First-principles data

With HSE06, we obtain for Cu₈Ge [I4/mmm] a V/N of 12 Å³ per atom.

Calculations on rutile VO2 [P42/mnm] with SevenNet-0 (machine-learned potential) yield a V/N of 10 Å³ per atom. In the lab, VO2 (P42/mnm) shows a volume of 9.77 Å³/atom (diffraction).